MACE-MPA-0 (machine-learned potential) gives Ta3Cr4 [I4/mmm] a bulk elastic modulus of 234 GPa.

hybrid DFT (HSE06) predicts that Np₂KTe₆ [Immm] (+1% biaxial strain parallel to (001)) (remark: doubtful: the k-points may have missed a band edge, or a crossing of bands) has a spin polarization around the Fermi energy of 67.63 % and a largest atomic spin magnetic moment of 3.580 μ_B.

DFT (r2SCAN) gives NiCu₃PdSc [R3m] (+1% biaxial strain parallel to (0001)) an ε⊥ (normal to the (0001) plane) of -0.856 %.

DFT (PBEsol) gives InGaBi2 [Pmm2] (on the lattice of InGaSb2) a DOS near EF (about ±0.2 eV) of 0.405 states/eV per atom and a mean carrier speed at the Fermi energy of 10.04 10⁵ m/s.

rigid-ion Morse (force field) gives cubic perovskite BaSiO3 [Pm-3m] an isotropic shear modulus μ (Hill approximation) of 76.89 GPa, a VRH Young's modulus of 204.3 GPa, an elastic stiffness coefficient c11 of 219.6 GPa, an elastic stiffness coefficient c12 of 188.7 GPa, an elastic stiffness coefficient c44 of 188.7 GPa and an isotropic Poisson ratio (VRH) of 0.329.

OFR2 gives MoPbF₆ [Fm3̄m] (remark: doubtful: it includes the strain energy of another functional's geometry) a formation enthalpy of -2.4 eV per atom.

DFT (PBEsol) predicts that RhPdAs [P4/nmm] (+1.6% uniaxial strain along [100]) has an average volume per atom of 15 Å^3/atom.

DFT (r2SCAN) predicts that Fe₆C₃N₂ [R3̄m] (at the lattice parameters of Al₆C₃N₂) has a DOS near EF (about ±0.4 eV) of 0.714 states/eV per atom, a spin polarization around the Fermi energy of -26.32 %, an isotropic shear modulus μ (Hill approximation) of 46.23 GPa, a VRH Young's modulus of 120.8 GPa, an elastic stiffness coefficient c11 of 168.4 GPa and an elastic stiffness coefficient c12 of 80.92 GPa.

DFT (LDA) predicts that Ga₂Ir₂Mg [P4/mbm] (at 6 GPa) has an average volume per atom of 14 Å^3/atom.

DD-r2SCANH gives krypton [Fm3̄m] a calculated smallest direct gap of 12.07 eV and an optical transition energy (median) of 17.75 eV. Experiment gives Kr (solid, Fm-3m) a band gap of 11.7 eV.

DFT (LDA) predicts that zinc metavanadate [C2] (-2% uniaxial deformation along [100]) has a calculated smallest direct gap of 2.521 eV. Measurements on unstrained ZnV2O6 (C2/m) find a smallest direct gap of 2.6 eV (powder, diffuse reflectance).

DFT (r2SCAN) predicts that silicon dioxide [P2₁2₁2₁] ((001) in-plane biaxial strain of +1%, no out-of-plane cell relaxation) has a harmonic mean of the directional hole effective masses of 1.764 m_0.